With DFT-r2SCAN, we obtain for manganese disulfide [Pa3̄] a total magnetic moment per atom of 0.33 Bohr magnetons per atom.
Calculations on KNa4AgSb2 [R-3m] with HSE03 yield a calculated bandgap of 0.92 eV.
Calculations on TaSTe [R3m] with SCAN yield an electronic density of states near the Fermi level (within about 0.2 eV) of 0.936 states/eV per atom and a mean carrier speed at the Fermi energy of 2.185 10⁵ m/s.
Calculations on YPb2TaO6 [Amm2] (+3% uniaxial strain along [010]) with DFT-PBE yield a V/N of 16.5 Å3/atom.
With GFN1-xTB (tight binding), we obtain for ordered Al₀.₅Ga₁.₅O₃ [Cm] (-0.75% biaxial strain in the (001) plane) an elastic strain energy of 1.007 meV/atom and an avg. in-plane stress (+ = tension) of -1.968 GPa.
Calculations on Ge3Si3N8 [Cc] (at 20 GPa) with DFT-r2SCAN yield a CBM effective mass of 0.44 m_e.
With PET-OMat-S (machine-learned potential), we obtain for BaHfTi2O7 [Imma] a V/N of 12.7 Å3/atom.
With GW (G0W0 from PBE), we obtain for sulvanite Cu3NbS4 [P-43m] a calculated direct gap Eg,dir of 2.876 eV.
Calculations on PbSi₇C₈ [P3m1] with PET-MAD-S 1.6 (machine-learned potential) yield a V/N of 11.3 Å3/atom.
Calculations on K2TiWO6 [R3m] with DFT-HSE06 yield a calculated direct gap Eg,dir of 3.372 eV.
With SevenNet-l3i5+D3(BJ) (machine-learned potential), we obtain for Mg3Sb2 [P-3m1] a polycrystalline shear modulus in the Voigt-Reuss-Hill approximation of 14.49 GPa, a VRH-averaged elastic modulus E of 39.45 GPa, a stiffness matrix element C11 of 65.47 GPa, a stiffness matrix element C12 of 43.82 GPa, a stiffness matrix element C13 of 31.51 GPa and a stiffness matrix element C33 of 80.96 GPa. Experiment gives it a shear modulus of 15.7 GPa (resonant ultrasound spectroscopy) and a Young's modulus of 41 GPa (approximate value).
Calculations on LaZn [Pm3̄m] with DFT-PBEsol yield an electronic density of states near the Fermi level (within about 0.2 eV) of 0.998 states/eV per atom and a mean carrier speed at the Fermi energy of 4.422 10⁵ m/s.
With PET-OMAD-S+D3(BJ) (machine-learned potential), we obtain for ordered AlSb₀.₂₅As₀.₇₅ [P4̄3m] (-0.75% biaxial strain in the (001) plane) a softest optical mode frequency at q = 0 (negative if unstable) of 68.80 cm⁻¹.
With PET-OMat-S (machine-learned potential), we obtain for Ti₂CrCN₂ [P3̄m1] (-2.25% biaxial strain in the (11-20) plane) a V/N of 9.2 Å3/atom.
With DFT-PBE, we obtain for MgZn₅O₆ [P3m1] (+0.8% biaxial strain in the (10-10) plane) (remark: doubtful: the differences between the cells may be largely numerical noise or rounding) a mh* (harmonic average over directions) of 0.579 m_e.
Calculations on CuPt-ordered GaP₀.₅As₀.₅ (+1% biaxial strain in the (0001) plane) with GFN1-xTB (tight binding) yield an elastic strain energy of 1.853 meV/atom and an avg. in-plane stress (+ = tension) of 1.277 GPa.
Calculations on Ge₃SO₆ [Cmcm] with HSE06@PBE yield a calculated bandgap of 3.94 eV.
With DFT-r2SCAN, we obtain for LiGa₃ [Pm3̄m] an electronic density of states near the Fermi level (within about 0.2 eV) of 0.314 states/eV per atom, a polycrystalline shear modulus in the Voigt-Reuss-Hill approximation of 25.33 GPa, a VRH-averaged elastic modulus E of 66.21 GPa, a stiffness matrix element C11 of 102.4 GPa, a stiffness matrix element C12 of 34.46 GPa and a stiffness matrix element C44 of 20.79 GPa.
With PET-OMAD-S (machine-learned potential), we obtain for AgSbTeSe [R3m] a V/N of 24.8 Å3/atom.
Calculations on TaWMoP3 [P3m1] (+4.5% uniaxial strain along [0001]) with DFT (LDA) yield a V/N of 14.5 Å3/atom.
Calculations on silica [C2/c] (-4.5% uniaxial strain along [010]) with MACE-MPA-0+D3(BJ) (machine-learned potential) yield a V/N of 13.3 Å3/atom. In experiments on unstrained SiO2 (C2/c), the volume is 17.22 Å³/atom (diffraction).
With PET-MAD-S 1.6 (machine-learned potential), we obtain for SnGeSi6 [Cm] (+1.6% biaxial strain in the (010) plane) an elastic strain energy of 5.515 meV/atom and an avg. in-plane stress (+ = tension) of 2.500 GPa.
With DFT-r2SCAN, we obtain for LaGa₃ [Pm3̄m] a maximum zone-centre phonon frequency ω_max of the modelled cell of 176.6 cm⁻¹, a VRH Poisson's ratio of 0.271, a longitudinal sound velocity vl (polycrystalline) of 4.090 km/s, a S-wave velocity of the polycrystalline material of 2.294 km/s and a ΘD (elastic) of 271.2 K.
With optB86b-vdW, we obtain for gamma-CuBr [F-43m] (+1% uniaxial strain along [111]) a V/N of 22.8 Å3/atom. When unstrained CuBr (F-43m) is measured, the volume is 23.09 Å³/atom (diffraction).
Calculations on SnGe2 [P6/mmm] with DFT (LDA) yield an electronic density of states near the Fermi level (within about 0.2 eV) of 0.442 states/eV per atom and a total-energy difference E − E_P3m1 of 250.8 meV/atom.
Calculations on Au₃Zn [R3̄m] with DFT-PBEsol (remark: without LO-TO splitting) yield a maximum zone-center phonon frequency (no LO-TO splitting) of 218 cm⁻¹.
Calculations on Ca₂Ru₂N₃F₃ [Fmm2] (on the lattice of Sr2Ru2N3F3) with SCAN yield an electronic density of states near the Fermi level (within about 0.2 eV) of 0.169 states/eV per atom.
Calculations on ordered Hf₀.₂₅Zr₀.₇₅O₂ [Pm] with MACE-MPA-0 (machine-learned potential) yield a V/N of 12.3 Å3/atom.
With rigid-ion Morse (force field), we obtain for ordered Sn₀.₇₅Ge₀.₂₅O₂ [Pmm2] a V/N of 11.3 Å3/atom.
With PW91, we obtain for AuCuSb [Pmm2] (-1.5% biaxial strain in the (001) plane) an electronic density of states near the Fermi level (within about 0.2 eV) of 0.380 states/eV per atom.
Calculations on Ba₂LaTaO₆ [R3̄] with DFT-PBEsol yield a mh* (harmonic average over directions) of 1.474 m_e.
With WC, we obtain for hcp Re [P63/mmc] a V/N of 14.6 Å3/atom. In experiments on Re (P63/mmc), the volume is 14.71 Å³/atom (diffraction).